First-principles data

1. zinc-blende CdTe in F-43m, (110) surface, 13.8 Å film: PBE+D3 ionisation energy 5.23 eV; vs experiment: ionisation energy 5.78 eV ((110) face)
2. AuAg in P4/mmm: DFT (r2SCAN) (remark: doubtful) density of states within about 0.2 eV of the Fermi energy 0.220 states/eV per atom
3. Mo2WNbS8 in P3m1, neutral W antisite on the Mo site (W_{Mo}) (site 1 of 2), 36 atoms per supercell: rev-vdW-DF2 density of states within about 0.4 eV of the Fermi energy 0.187 states/eV per atom
4. ordered Hf0.5Zr0.5O2 in I-4m2, Y dopant on a Zr site (Y_{Zr}), 20% Y substitution: DFT (LDA) total spin moment ms of the cell 0.999 μ_B, maximum local spin moment 0.107 μ_B
5. GeHfO4(010) slab in P21/m, 7.8 Å slab: HSE06@PBE calculated minimum direct band gap 5.754 eV
6. TiO2-II in Pbcn, Ga substituting for Ti, 12.5% Ga: DFT-PBEsol calculated widest band gap in the vicinity of the Fermi level 2.403 eV, calculated electronic gap between occupied and empty levels 0.000 eV; vs experiment: TiO2 (Pbcn): band gap 3.18 eV (powder, nanostructure, valence-loss EELS and UV-VIS diffuse reflectance)
7. PtZrS2Se2 in Pm, atomically thin sheet, 1 ML: MACE-MPA-0+D3(BJ) (machine-learned potential) energy of cleavage 0.58 J/m²
8. Ni3FeAg2O8 in R-3m: DFT-PBEsol volume 10.4 Å³ per atom
9. trigonal Se in P3221: PET-OMAD-S+D3(BJ) (machine-learned potential) volume 22.4 Å³ per atom; vs experiment: volume 27.26 Å³/atom (diffraction)
10. Pb2TeS in P4/mmm: PET-OMat-S (machine-learned potential) volume 31.5 Å³ per atom
11. ordered Al0.5Ga0.5N in Cm: DFT-PBE arithmetic mean of the Voigt and Reuss shear moduli 111.4 GPa, Young's modulus E in the Hill approximation 277.8 GPa, Hill-averaged Poisson ratio 0.247, HV (empirical estimate) 16.82 GPa, polycrystalline longitudinal sound velocity 8.470 km s⁻¹, polycrystalline shear wave velocity 4.908 km s⁻¹
12. α-quartz SiO2 in P3121: Vashishta (force field) volume 12.6 Å³ per atom; vs experiment: volume 12.57 Å³/atom (diffraction)